Computed values

According to r²SCAN, a dilute O-for-B substitution (O(B)) in Sc2Co21B6 [Fm-3m] has an E_sol at the solubility limit of 5.26 eV, a relaxation volume ΔV_rel of 1.1 Å³ per solute atom and a solute magnetic moment of 0.2 Bohr magnetons.
At the HSE06 level, Be on Ga's site next to Zn on Ga's site in beta-Ga2O3 [C2/m] (remark: the host may rearrange around Be_Ga–Zn_Ga(+2)) shows a binding energy for Fermi level at the host's own trapped hole's level (isolated defects minus complex) of 0.50 eV.
According to HSE06, Sb vacancy in CdAl4Sb4S [R3m] (site 3a at 0 0 0.95) (remark: further charges may be stable) has a transition level ε(+1/+3) measured from the VBM of 0.11 eV, a transition level ε(+1/+3) measured down from the CBM of 1.24 eV, a transition level ε(−1/+1) measured from the VBM of 0.73 eV and a transition level ε(−1/+1) measured down from the CBM of 0.62 eV.
At the r2SCAN+rVV10 with HSE06 band edges level, a F-for-S substitution (F(S)) in BaS3 (barium trisulfide) [P-421m] (atomic position 4e: 0.18, 0.68, 0.48) shows a number of unpaired electrons (q = +1) of 0.00, a number of unpaired electrons (q = 0) of 1 and a number of unpaired electrons (q = -1) of 0.00.
At the HSE06 level, the Ba-Nb pair (Ba(Hf)–Nb(Hf)) in monoclinic hafnium oxide [P21/c] (remark: the host may rearrange around Ba_Hf–Nb_Hf(+2); a lower state of Ba_Hf–Nb_Hf(+2) may be missing; the host may rearrange around Ba_Hf–Nb_Hf(+1)) shows a transition level ε(+1/+2) measured from the VBM of 0.52 eV and a transition level ε(+1/+2) measured down from the CBM of 5.17 eV.
According to DD-RSH-CAM, an As-for-Si substitution (As(Si)) in Cd2GeSiP4 [I-4] has a transition level ε(0/+1) measured from the VBM of 1.53 eV, a transition level ε(0/+1) measured down from the CBM of 0.56 eV, a transition level ε(−1/0) measured from the VBM of 1.68 eV and a transition level ε(−1/0) measured down from the CBM of 0.41 eV.
According to r2SCAN+rVV10 with HSE06 band edges, Sn on As's site in zinc-blende InAs [F-43m] (remark: further charges may be stable) has a transition level ε(0/+1) measured from the VBM of 0.00 eV and a transition level ε(0/+1) measured down from the CBM of 0.42 eV.
At the r²SCAN level, the (0001) surface plane of Zr8C5N3 [R-3m] (top layer half a layer of Zr, then CN3) shows a work function φ of 3.5 eV.
At the r2SCAN+rVV10 level, P2S3 (diphosphorus trisulfide) [P21/c] shows an area-normalized exfoliation energy of 15.9 meV/Å^2, an exfoliation energy of 75 meV/atom, a single-layer ionisation potential of 6.31 eV and a monolayer electron affinity of 3.58 eV.
At the r2SCAN+rVV10 level, the (103) surface plane of GeS (germanium monosulfide) [Pmma] (top layer S, then Ge, S and Ge) shows an average surface stress (fxx + fyy)/2 (positive in tension) of 0.0 N/m.
At the r²SCAN level, Ag3AsS3 [C2/c] shows an atomic volume of 22 Å³ per atom. Measurements on it find a volume of 21.53 Å³/atom (diffraction).
At the r²SCAN level, the (010) surface plane of Ca5Al2Si3O14 [C2/c] (top layer 2 O (out of 8 O), then 6 O (out of 8 O) and Ca) shows a bulk CBM minus lowest unoccupied surface-state energy of 0.85 eV and an average surface stress (fxx + fyy)/2 (positive in tension) of 0.9 N/m.
At the r²SCAN level, the (100) surface of Mn2VGe [Fm-3m] (ending in 2 Mn over VGe and, on the other side, ending in VGe over 2 Mn) shows a surface energy γ̄ (mean of top and bottom surfaces) of 1.50 J/m^2 and an azimuthally averaged mean surface stress (tensile > 0) of 2.2 N/m.
At the r2SCAN with HSE06 band edges level, Mg on Al's site in AlVO4 [C2/m] (in the growth that favours it most) shows a ΔHf (EF = E_VBM + Eg/2) of 1.52 eV.
At the r2SCAN+rVV10 with HSE06 band edges level, a N-for-Te substitution (N(Te)) in CuInTe2 (copper indium telluride) [I-42d] shows a transition level ε(−1/0) measured from the VBM of 0.04 eV and a transition level ε(−1/0) measured down from the CBM of 0.98 eV.
At the r2SCAN+U level, the (001) surface plane of double perovskite strontium nickel molybdate [I4/m] (top layer NiMoO4, then Sr2O2, from the bulk band edges) shows an ionisation energy of 6.4 eV.
At the DD-RSH-CAM level, a missing Ge atom (V(Ge)) in RhGeTe [Pbca] shows a transition level ε(−1/0) measured from the VBM of 0.45 eV, a transition level ε(−1/0) measured down from the CBM of 0.05 eV, a transition level ε(−2/−1) measured from the VBM of 0.49 eV and a transition level ε(−2/−1) measured down from the CBM of 0.01 eV.
At the r2SCAN with HSE06 band edges level, Li on Ca's site in Ca3Al3NbSi2O14 [P321] (in the growth that favours it most) shows a ΔEf(q = +2) with the Fermi energy at the VBM of 1.87 eV, a ΔEf(q = 0) with the Fermi energy at the VBM of 2.35 eV and a ΔEf(q = -1) with the Fermi energy at the VBM of 4.18 eV.
At the r2SCAN+U level, the (110) surface plane of Mg2Ni3O8 [C2/m] (top layer O, then O and Mg, from the bulk band edges) shows an ionisation energy of 7.3 eV.
At the r²SCAN level, the (011) surface plane of Y4Rh3Zn [Pmmm] (top layer half a layer of YZn, then YRh) shows an average surface stress (fxx + fyy)/2 (positive in tension) of 0.3 N/m.
According to PBE0, the La-Cu pair (La(Al)–Cu(i)) in alpha-alumina has a binding energy for La(Al)^{0} + Cu(i)^{+3} -> (La(Al)–Cu(i))^{+3} (isolated defects minus complex) of 0.39 eV and a binding energy for La(Al)^{0} + Cu(i)^{+1} -> (La(Al)–Cu(i))^{+1} (isolated defects minus complex) of 0.33 eV.
At the r²SCAN level, the (100) surface plane of L21 Rh2MnSn (top layer 2 Rh, then MnSn and, on the other side, top layer MnSn, then 2 Rh) shows a surface energy γ̄ (mean of top and bottom surfaces) of 2.11 J/m^2 and an azimuthally averaged mean surface stress (tensile > 0) of 2.9 N/m.
According to r²SCAN, the (0001) surface plane of Sc2In [P63/mmc] (top layer half a layer of Sc, then ScIn) has an outward displacement of the outermost Sc atoms relative to the slab centre of -0.20 Å.
At the r2SCAN with HSE06 band edges level, a Cr-for-Ti substitution (Cr(Ti)) in titanium dioxide-II (at the chemical potential limit most favorable to the defect) shows a ΔHf (EF = E_VBM + Eg/2) of 0.27 eV.
According to r2SCAN+rVV10, the (010) surface plane of Ba2LaAlSe5 [Cmc21] (top layer Se, then Se) has a filled surface-state position with respect to the VB maximum of 0.82 eV and an average surface stress (fxx + fyy)/2 (positive in tension) of -0.3 N/m.
According to r2SCAN+rVV10, the (001) surface plane of C12H12HoNaO12 [C2221] (top layer O, then O and O) has a specific surface energy of 0.5 J/m^2.
According to r2SCAN with HSE06 band edges, a missing Al atom (V(Al)) in SrGaAlS4 [P4/nbm] (remark: further charges may be stable) has a transition level ε(+2/+3) measured from the VBM of 0.15 eV, a transition level ε(+2/+3) measured down from the CBM of 3.60 eV, a transition level ε(+1/+2) measured from the VBM of 0.74 eV, a transition level ε(+1/+2) measured down from the CBM of 3.01 eV, a transition level ε(−1/+1) measured from the VBM of 1.64 eV and a transition level ε(−1/+1) measured down from the CBM of 2.10 eV.
At the r2SCAN with HSE06 band edges level, an As-for-Cr substitution (As(Cr)) in chromatite (calcium chromate) (remark: further charges may be stable) shows an E_ZPL (electron capture, initial charge 0) of 1.81 eV, a lattice relaxation energy for electron capture by the 0 charge state of 0.94 eV, a mean phonon energy of the q → q − 1 electron-capture transition with q = 0 of 55 meV, a lower bound to the Huang-Rhys S factor for electron capture at a centre in charge state 0 of 17.0, a classical barrier height Eb for radiationless electron capture at defect charge 0 of 0.20 eV and an Eem (radiative e⁻ capture, initial charge 0) of 0.88 eV.
At the r2SCAN with HSE06 band edges level, a missing Mg atom (V(Mg)) in Ba4MgSi2N6 [Fddd] shows an emission bandwidth at 300 K for electron capture by a center of charge -1 of 0.38 eV.
At the r²SCAN level, a random alloy of Ti0.25Mn0.75B2 [P6/mmm] shows a mean first-shell distance R for Ti–B pairs of 2.34 Å and a mean first-shell distance R for Mn–B pairs of 2.32 Å.
According to r2SCAN+rVV10, the (001) surface plane of Sr3Pd2Sb4 [C2/m] (top layer Sb, then Sr) has a specific surface energy of 0.8 J/m^2.
According to r²SCAN, the (110) surface plane of Ag2MnGeS4 [I-4] (top layer half a layer of AgMn, then S, from the bulk band edges) has an ionisation energy of 6.3 eV.